## tin sesquioxide (space group P2_1/c, monoclinic), temperature: 300
r2SCAN+rVV10 results
lattice thermal conductivity along the c axis at 300 K (BTE, r2SCAN): 13.66 W/m·K

## Rb5Sb2P2 (space group C2/m)
r²SCAN results
maximum local moment m_max: 0.10 μ_B
saturation magnetization: 0.00 T
ferromagnetic stabilization energy relative to the lowest competing magnetic order: -15 meV per magnetic atom

## CdTe3Zn2 (space group Imm2, orthorhombic), temperature: 300
r2SCAN+rVV10 results
highest principal lattice thermal conductivity (LTC) at 300 K from an r2SCAN phonon BTE calculation: 7.50 W/m·K
r2SCAN-BTE orientationally averaged lattice thermal conductivity at 300 K in the isotopically pure limit: 7.16 W/m·K
four-phonon scattering rate of heat-carrying phonons normalized to their total rate at 300 K (Boltzmann equation, r2SCAN functional): 20.2 %
phonon mean-free-path at a normalised accumulated thermal conductivity of 0.5 at 300 K (Peierls–Boltzmann equation, r²SCAN): 165.3 nm
lattice thermal conductivity along the a axis at 300 K from the Boltzmann transport equation with r2SCAN: 7.50 W/m·K
κ_lat,b (300 K, BTE, r2SCAN): 6.53 W/m·K

## CdIn2S2Se2(110) surface (space group F-43m, cubic)
r2SCAN+rVV10 results
remark: may be polar
E_surf: 0.6 J m⁻²

## MnZr2Se4 (space group C2/m), (100) surface
r²SCAN results
E_surf: 0.5 J m⁻²

## BiMg2O6P(201) surface (space group Cmcm, orthorhombic)
r²SCAN results
E_surf: 1.0 J m⁻²

## CHf2 (space group R-3m, rhombohedral)
r²SCAN results
shear modulus: 55.1 GPa
tensile modulus: 146 GPa

## AgAsIn2S2 (space group I-4m2, tetragonal)
r2SCAN+rVV10 results
lattice thermal conductivity along the a axis at 300 K from the Boltzmann transport equation with r2SCAN: 1.80 W/m·K
κ_lat,b (300 K, BTE, r2SCAN): 1.80 W/m·K
lattice thermal conductivity along the c axis at 300 K (BTE, r2SCAN): 0.67 W/m·K
phonon mean-free-path at a normalised accumulated thermal conductivity of 0.5 at 300 K (Peierls–Boltzmann equation, r²SCAN): 8.9 nm
r2SCAN-BTE orientationally averaged lattice thermal conductivity at 300 K in the isotopically pure limit: 1.43 W/m·K
four-phonon scattering rate of heat-carrying phonons normalized to their total rate at 300 K (Boltzmann equation, r2SCAN functional): 36.6 %

## CoGe3Ho (space group I4mm, tetragonal)
r²SCAN results
bulk modulus: 110 GPa

## BaCdO2 (space group Pnma, orthorhombic)
r2SCANh results
calculated bandgap energy: 2.2 eV

## AgGaMg2S4 (space group I-42m, tetragonal), temperature: 600, carriers: holes, doping: 19
r²SCAN results
longitudinal elastic modulus (AMSET input): 91 GPa

## CdMg2Se3 (space group Cc, monoclinic), carriers: holes
HSE results
HSE06 hole effective mass along the lightest direction: 0.95 m0
maximum effective mass of holes over all directions with the HSE06 hybrid functional: 1.29 m0
assured hole density-of-states effective mass (HSE06): 1.49 m0
hole Fermi surface complexity factor (HSE06): 1.5
assured Nv*K* for holes (HSE06): 1.5
minimum same-k energy spacing between the topmost valence band and the next near the valence band maximum in HSE06: 0.01 eV

## GeMg2P4Si (space group I-4, tetragonal)
r²SCAN results
volume: 21 Å³/atom

## Mg3SeS2 (space group C2/c), temperature: 900, bands: hse06, carriers: holes, doping: 19
r2SCAN's bands fitted to HSE06's (with spin-orbit coupling) results
band gap used in the calculation (HSE06 with spin-orbit coupling): 3.28 eV

## wurtzite CdS (space group P63mc), temperature: 600, bands: hse06, carriers: electrons, doping: 19
r2SCAN's bands fitted to HSE06's (with spin-orbit coupling) results
band gap used in the calculation (HSE06 with spin-orbit coupling): 2.21 eV

## Br2HHo (space group P6_3/mmc, hexagonal)
HSE06+D3 results
formation enthalpy: -1.7 eV atom⁻¹

## BaCuF7In (space group C2/c, monoclinic)
r2SCAN+U results
remark: the magnetic order is undecided
magnetization M: 0.1 μ_B/atom

## iron indium sulfide(0001) surface (space group P-3m1, trigonal)
r2SCAN+rVV10 results
E_surf: 0.1 J m⁻²

## AgSc4Zn3 (space group R-3m, rhombohedral)
r²SCAN results
bulk modulus: 84 GPa

## Se3Sn2Tl(0001) surface (space group P-3m1, trigonal)
r2SCAN+rVV10 results
E_surf: 0.4 J m⁻²

## CaNb2Tc3 (space group P4/mmm)
r²SCAN results
remark: the magnetic order is undecided
magnetization M: 0.1 μ_B/atom

## Hf8N2O(100) surface (space group C2/m, monoclinic)
r²SCAN results
E_surf: 2.1 J m⁻²

## AgCaSb (space group Pnma, orthorhombic)
r²SCAN results
volume: 25 Å³/atom
expt.: volume = 24.75 Å³/atom (diffraction)

## LaCuTe2 (space group R-3m)
r²SCAN results
volume: 41 Å³/atom

## Au3Ga4Sr (space group P4/mmm, tetragonal)
r²SCAN results
calculated bandgap energy: 0.0 eV

## pyrochlore O7Pt2Y2
r²SCAN results
volume: 12 Å³/atom

## CaAl2Si2-type As2BaMg2
r²SCAN results
highest principal lattice thermal conductivity (LTC) at 300 K from an r2SCAN phonon BTE calculation: 6.67 W/m·K

## Hf2Mn(311) surface (space group Fd-3m, cubic)
r²SCAN results
E_surf: 2.0 J m⁻²

## β-GaS (space group P63/mmc)
Boltzmann equation in r2SCAN+rVV10 results
off-diagonal share of the lattice thermal conductivity at 300 K from r2SCAN Boltzmann transport: 0.18 %
max-to-min anisotropy ratio of the phonon thermal conductivity at 300 K from r²SCAN BTE calculations: 13.34
lowest directional κL at 300 K (r2SCAN, phonon BTE): 3.02 W/m·K
average phonon broadening relative to mode frequency at 300 K from the BTE with the r2SCAN functional: 0.47 %
direction-averaged lattice contribution to the thermal conductivity at 300 K from Boltzmann transport theory at the r2SCAN level: 27.85 W/m·K
expt.: thermal conductivity = 10 W/(m K) (single crystal, in the basal plane, 295 K, steady-state heat flow)

## Ta3Te4 (space group P63/m)
r2SCAN+rVV10 results
bulk modulus: 70 GPa

## Fe2Sc3Si3 (space group Cmcm, orthorhombic)
GGA-PBEsol results
magnetization M: 0.0 μ_B/atom

## Ag2BaS4Sn (space group I222, orthorhombic)
r2SCAN+rVV10 results
lowest zone-center optical phonon frequency: 48 cm^-1
highest optical phonon frequency for q → 0 including the nonanalytic term: 373 cm^-1
max. principal static dielectric constant εs: 13.6